ordered Ga0.4Al0.6N in I4/mmm (at 8 GPa) was studied in r2SCAN, where its Tr(κL)/3 at 300 K equals 33.99 W m-1 K-1, its 300 K lattice thermal conductivity (LTC) transverse to the c axis equals 37.30 W m-1 K-1 and its direction-averaged lattice contribution to the thermal conductivity at 300 K with every element isotopically pure equals 34.30 W m-1 K-1.
Within PET-OMat-S+D3(BJ) (machine-learned potential), InGaBP3 in P3m1 (-3% uniaxial strain along [0001]) is found to have a Tr(κL)/3 at 300 K of 6.379 W m-1 K-1, a 300 K lattice thermal conductivity (LTC) transverse to the c axis of 7.177 W m-1 K-1, a lattice thermal conductivity in the c direction at 300 K of 4.784 W m-1 K-1 and a direction-averaged lattice contribution to the thermal conductivity at 300 K with every element isotopically pure of 6.422 W m-1 K-1.
Within PET-OMAD-S (machine-learned potential), BaMg2O3 in Immm (at 2 GPa) is found to have a Tr(κL)/3 at 300 K of 9.128 W m-1 K-1 and a direction-averaged lattice contribution to the thermal conductivity at 300 K with every element isotopically pure of 9.319 W m-1 K-1.
Within PET-OMat-S+D3(BJ) (machine-learned potential), orthorhombic CdP2 is found to have a Tr(κL)/3 at 300 K of 6.860 W m-1 K-1 and a direction-averaged lattice contribution to the thermal conductivity at 300 K with every element isotopically pure of 7.008 W m-1 K-1. In experiments on CdP2 (P43212), the thermal conductivity is 15 W/(m K) (single crystal, 300 K).
Within PET-OMAD-S (machine-learned potential), AlBP2 in P-4m2 (-1% biaxial strain in the (001) plane) is found to have a Tr(κL)/3 at 300 K of 98.86 W m-1 K-1, a 300 K lattice thermal conductivity (LTC) transverse to the c axis of 108.1 W m-1 K-1, a lattice thermal conductivity in the c direction at 300 K of 80.27 W m-1 K-1 and a direction-averaged lattice contribution to the thermal conductivity at 300 K with every element isotopically pure of 100.2 W m-1 K-1.
Within PET-OMat-S (machine-learned potential), GaAl2Sb3 in Pmn21 is found to have a Tr(κL)/3 at 300 K of 24.74 W m-1 K-1 and a direction-averaged lattice contribution to the thermal conductivity at 300 K with every element isotopically pure of 25.08 W m-1 K-1.
rock-salt BaTe in Fm-3m (-1.5% biaxial strain in the (001) plane) was studied in PET-MAD-S 1.6+D3(BJ) (machine-learned potential), where its Tr(κL)/3 at 300 K equals 10.33 W m-1 K-1, its 300 K lattice thermal conductivity (LTC) transverse to the c axis equals 11.20 W m-1 K-1, its lattice thermal conductivity in the c direction at 300 K equals 8.585 W m-1 K-1 and its direction-averaged lattice contribution to the thermal conductivity at 300 K with every element isotopically pure equals 10.62 W m-1 K-1.
Within PBEsol, NiAs-type BaO is found to have a Tr(κL)/3 at 300 K of 4.237 W m-1 K-1, a 300 K lattice thermal conductivity (LTC) transverse to the c axis of 3.927 W m-1 K-1, a lattice thermal conductivity in the c direction at 300 K of 4.856 W m-1 K-1 and a direction-averaged lattice contribution to the thermal conductivity at 300 K with every element isotopically pure of 4.246 W m-1 K-1. Experiment gives BaO (Fm-3m) a thermal conductivity of 2.3 W/(m K) (300 K) and a thermal conductivity of 3 W/(m K) (300 K, experimental value quoted from Landolt-Börnstein).
Zn2TaN3 in Cmc21 was studied in PET-MAD-S 1.6+D3(BJ) (machine-learned potential), where its Tr(κL)/3 at 300 K equals 31.16 W m-1 K-1 and its direction-averaged lattice contribution to the thermal conductivity at 300 K with every element isotopically pure equals 33.18 W m-1 K-1.
Within r2SCAN, cubic CdF2 (-2.25% uniaxial strain along [111]) (remark: doubtful: two programs disagree under PBEsol) is found to have a Tr(κL)/3 at 300 K of 5.250 W m-1 K-1, a 300 K lattice thermal conductivity (LTC) transverse to the c axis of 5.019 W m-1 K-1, a lattice thermal conductivity in the c direction at 300 K of 5.711 W m-1 K-1 and a direction-averaged lattice contribution to the thermal conductivity at 300 K with every element isotopically pure of 5.270 W m-1 K-1. As measured, unstrained CdF2 (Fm-3m) has a thermal conductivity of 4.3 W/(m K) (300 K) and a thermal conductivity of 4.4 W/(m K) (300 K, steady-state longitudinal heat flow).
Al6PAs5 in C222 (-1.5% biaxial strain in the (001) plane) was studied in PET-MAD-S 1.6 (machine-learned potential), where its Tr(κL)/3 at 300 K equals 53.59 W m-1 K-1 and its direction-averaged lattice contribution to the thermal conductivity at 300 K with every element isotopically pure equals 53.59 W m-1 K-1.
Within r2SCAN, LiVOsPb in F-43m (remark: doubtful: two programs disagree under PBEsol) is found to have a Tr(κL)/3 at 300 K of 3.410 W m-1 K-1 and a direction-averaged lattice contribution to the thermal conductivity at 300 K with every element isotopically pure of 3.422 W m-1 K-1.
Within PET-OMat-S (machine-learned potential), ordered In0.5Al0.5N in R3m (-1.6% biaxial strain in the (10-10) plane) is found to have a Tr(κL)/3 at 300 K of 79.68 W m-1 K-1, a 300 K lattice thermal conductivity (LTC) transverse to the c axis of 86.82 W m-1 K-1, a lattice thermal conductivity in the c direction at 300 K of 65.40 W m-1 K-1 and a direction-averaged lattice contribution to the thermal conductivity at 300 K with every element isotopically pure of 80.64 W m-1 K-1.
half-Heusler HfRhAs in F-43m was studied in PBEsol (remark: doubtful), where its Tr(κL)/3 at 300 K equals 18.69 W m-1 K-1 and its direction-averaged lattice contribution to the thermal conductivity at 300 K with every element isotopically pure equals 18.78 W m-1 K-1.
Within PET-OMat-S+D3(BJ) (machine-learned potential), PdO2 in P63mc (+1% biaxial strain in the (0001) plane) is found to have a Tr(κL)/3 at 300 K of 161.7 W m-1 K-1, a 300 K lattice thermal conductivity (LTC) transverse to the c axis of 240.7 W m-1 K-1, a lattice thermal conductivity in the c direction at 300 K of 3.854 W m-1 K-1 and a direction-averaged lattice contribution to the thermal conductivity at 300 K with every element isotopically pure of 195.9 W m-1 K-1.
Within PBEsol, ordered AlSb0.5As0.5 in P-4m2 (2 + 2 superlattice) is found to have a Tr(κL)/3 at 300 K of 25.99 W m-1 K-1, a 300 K lattice thermal conductivity (LTC) transverse to the c axis of 29.00 W m-1 K-1, a lattice thermal conductivity in the c direction at 300 K of 19.96 W m-1 K-1 and a direction-averaged lattice contribution to the thermal conductivity at 300 K with every element isotopically pure of 26.27 W m-1 K-1.
MgZn2As2 in P-3m1 was studied in r2SCAN (remark: doubtful), where its Tr(κL)/3 at 300 K equals 2.480 W m-1 K-1, its 300 K lattice thermal conductivity (LTC) transverse to the c axis equals 2.703 W m-1 K-1 and its direction-averaged lattice contribution to the thermal conductivity at 300 K with every element isotopically pure equals 2.492 W m-1 K-1.
PNO in Cc was studied in PET-OMAD-S (machine-learned potential), where its Tr(κL)/3 at 300 K equals 41.76 W m-1 K-1 and its direction-averaged lattice contribution to the thermal conductivity at 300 K with every element isotopically pure equals 41.80 W m-1 K-1.
Within PET-OMat-S (machine-learned potential), AlSiCN in P3m1 is found to have a Tr(κL)/3 at 300 K of 246.3 W m-1 K-1, a 300 K lattice thermal conductivity (LTC) transverse to the c axis of 267.7 W m-1 K-1, a lattice thermal conductivity in the c direction at 300 K of 203.5 W m-1 K-1 and a direction-averaged lattice contribution to the thermal conductivity at 300 K with every element isotopically pure of 253.3 W m-1 K-1.
Mg2GeO4 in Fd-3m was studied in PBEsol, where its Tr(κL)/3 at 300 K equals 32.54 W m-1 K-1 and its direction-averaged lattice contribution to the thermal conductivity at 300 K with every element isotopically pure equals 33.92 W m-1 K-1.
GaAl2N3 in P63mc (at 4 GPa) was studied in PET-OMat-S (machine-learned potential), where its Tr(κL)/3 at 300 K equals 152.8 W m-1 K-1, its 300 K lattice thermal conductivity (LTC) transverse to the c axis equals 179.3 W m-1 K-1, its lattice thermal conductivity in the c direction at 300 K equals 99.81 W m-1 K-1 and its direction-averaged lattice contribution to the thermal conductivity at 300 K with every element isotopically pure equals 161.1 W m-1 K-1.
B3PAsSb in Cm (-1.6% uniaxial strain along [100]) was studied in PET-OMAD-S (machine-learned potential), where its Tr(κL)/3 at 300 K equals 146.8 W m-1 K-1 and its direction-averaged lattice contribution to the thermal conductivity at 300 K with every element isotopically pure equals 164.6 W m-1 K-1.
GaAl2P2As in P3m1 (at 1 GPa) was studied in PET-OMat-S (machine-learned potential), where its Tr(κL)/3 at 300 K equals 38.87 W m-1 K-1, its 300 K lattice thermal conductivity (LTC) transverse to the c axis equals 42.62 W m-1 K-1, its lattice thermal conductivity in the c direction at 300 K equals 31.36 W m-1 K-1 and its direction-averaged lattice contribution to the thermal conductivity at 300 K with every element isotopically pure equals 39.42 W m-1 K-1.
Within PBEsol, TlBiS2 in R-3m is found to have a Tr(κL)/3 at 300 K of 1.293 W m-1 K-1, a 300 K lattice thermal conductivity (LTC) transverse to the c axis of 1.399 W m-1 K-1, a lattice thermal conductivity in the c direction at 300 K of 1.082 W m-1 K-1 and a direction-averaged lattice contribution to the thermal conductivity at 300 K with every element isotopically pure of 1.294 W m-1 K-1. Experimentally, it has a thermal conductivity of 0.875 W/(m K) (300 K).
Within PET-OMat-S+D3(BJ) (machine-learned potential), Zn3S2Se in Cmc21 is found to have a Tr(κL)/3 at 300 K of 16.61 W m-1 K-1 and a direction-averaged lattice contribution to the thermal conductivity at 300 K with every element isotopically pure of 17.69 W m-1 K-1.
Sc2ZnO4 in R3m (at 12 GPa) was studied in PET-OMat-S (machine-learned potential), where its Tr(κL)/3 at 300 K equals 6.026 W m-1 K-1, its 300 K lattice thermal conductivity (LTC) transverse to the c axis equals 7.252 W m-1 K-1, its lattice thermal conductivity in the c direction at 300 K equals 3.574 W m-1 K-1 and its direction-averaged lattice contribution to the thermal conductivity at 300 K with every element isotopically pure equals 6.102 W m-1 K-1.
Within r2SCAN, K4ZnSb2 in R-3m is found to have a Tr(κL)/3 at 300 K of 0.911 W m-1 K-1, a 300 K lattice thermal conductivity (LTC) transverse to the c axis of 0.965 W m-1 K-1, a lattice thermal conductivity in the c direction at 300 K of 0.802 W m-1 K-1 and a direction-averaged lattice contribution to the thermal conductivity at 300 K with every element isotopically pure of 0.913 W m-1 K-1.
ordered CaS0.5Se0.5 in R3m was studied in PET-MAD-S 1.6 (machine-learned potential), where its Tr(κL)/3 at 300 K equals 5.938 W m-1 K-1, its 300 K lattice thermal conductivity (LTC) transverse to the c axis equals 6.277 W m-1 K-1, its lattice thermal conductivity in the c direction at 300 K equals 5.259 W m-1 K-1 and its direction-averaged lattice contribution to the thermal conductivity at 300 K with every element isotopically pure equals 6.189 W m-1 K-1.
Within PET-OMAD-S (machine-learned potential), Ga3P2As in P3m1 (-1.5% biaxial strain in the (0001) plane) is found to have a Tr(κL)/3 at 300 K of 34.12 W m-1 K-1, a 300 K lattice thermal conductivity (LTC) transverse to the c axis of 36.28 W m-1 K-1, a lattice thermal conductivity in the c direction at 300 K of 29.80 W m-1 K-1 and a direction-averaged lattice contribution to the thermal conductivity at 300 K with every element isotopically pure of 35.17 W m-1 K-1.
Within r2SCAN, zinc-blende AlP is found to have a Tr(κL)/3 at 300 K of 109.2 W m-1 K-1 and a direction-averaged lattice contribution to the thermal conductivity at 300 K with every element isotopically pure of 109.2 W m-1 K-1. In the lab, it shows a thermal conductivity of 0.9 W/(cm K) (zincblende).
zinc-blende CdS in F-43m (-1% uniaxial strain along [001]) was studied in PET-OMAD-S (machine-learned potential), where its Tr(κL)/3 at 300 K equals 16.61 W m-1 K-1, its 300 K lattice thermal conductivity (LTC) transverse to the c axis equals 16.68 W m-1 K-1, its lattice thermal conductivity in the c direction at 300 K equals 16.45 W m-1 K-1 and its direction-averaged lattice contribution to the thermal conductivity at 300 K with every element isotopically pure equals 17.53 W m-1 K-1. As measured, unstrained CdS (P63mc) has a thermal conductivity of 16 W/(m K) (300 K). As measured, unstrained CdS (greenockite, P63mc) has a thermal conductivity of 14 W/(m K) (in the basal plane) and a thermal conductivity of 16 W/(m K) (along c).
Within PET-OMat-S (machine-learned potential), Al2TeSe4 in I4/m (at 0.5 GPa) is found to have a Tr(κL)/3 at 300 K of 4.758 W m-1 K-1, a 300 K lattice thermal conductivity (LTC) transverse to the c axis of 4.199 W m-1 K-1, a lattice thermal conductivity in the c direction at 300 K of 5.875 W m-1 K-1 and a direction-averaged lattice contribution to the thermal conductivity at 300 K with every element isotopically pure of 4.879 W m-1 K-1.